Simulation summary

According to HSE06+D3, ZnAl₂O₄ spinel has a theoretical minimum direct energy gap of 6.17 eV.
When MnF2 (P42/mnm) is measured, the C33 is 167.6 GPa (rutile, single crystal, resonance frequency), the C44 is 30.9 GPa (rutile, single crystal, resonance frequency) and the C66 is 69.7 GPa (295 K, average of earlier room-temperature measurements). According to HSE06 hybrid DFT, rutile-type MnF₂ has a c33 of 167 GPa, a c44 of 29.8 GPa and a c66 of 69.9 GPa.
At the revPBE level, the Yb-In compound YbIn₃ (space group Pm3̄m) shows a longitudinal velocity of sound of 2.90 km s⁻¹, a shear-wave speed of 1.69 km s⁻¹ and a Debye temperature of 187 K.
At the PBE+D3 level, the lithium zinc germanide Li₂ZnGe (space group F4̄3m) shows a formation energy of -0.40 eV atom⁻¹.